DFT results

CdZn4S5 in R3m, +2.25% uniaxial strain along [0001] by HSE06+D3(BJ) → theoretical smallest direct gap 2.667 eV; vs measured: CdZn4S5 (alloy, F-43m): band gap = 3.25 eV (film, 190 nm, optical absorption)
In3GaS6 in R3, +0.75% uniaxial strain along [11-20] by GGA-PBE → theoretical smallest direct gap 0.358 eV